When half-Heusler LiMgP (F-43m, no. 216) is calculated with DFT-PBEsol, the mean high-frequency relative permittivity is 7.018, the zero-frequency electronic refractive index (directional average) is 2.649 and the birefringence n∥ − n⊥ relative to the optic axis is 0.000. When YAlO₃ (R-3, no. 148) is calculated with DFT-PBEsol, the mean high-frequency relative permittivity is 4.005, the zero-frequency electronic refractive index (directional average) is 2.001 and the birefringence n∥ − n⊥ relative to the optic axis is -0.041. In experiments on YAlO3 (Pnma), the refractive index is 1.97 (mean index) and the size of the birefringence is 0.017 (single crystal, at 589 nm). In experiments on YAlO3 (orthorhombic distorted perovskite (Pbnm), Pnma), the electronic permittivity is 3.7 (single crystal, along c, 300 K, spectroscopic ellipsometry). When ordered Sn₀.₂₅Si₀.₇₅O₂ (C2, no. 5) is calculated with DFT-PBEsol, the mean high-frequency relative permittivity is 2.542 and the zero-frequency electronic refractive index (directional average) is 1.594. When Al4AsP3 (P-43m) is calculated with DFT-PBE, the mean high-frequency relative permittivity is 8.456, the zero-frequency electronic refractive index (directional average) is 2.908 and the birefringence n∥ − n⊥ relative to the optic axis is 0.000.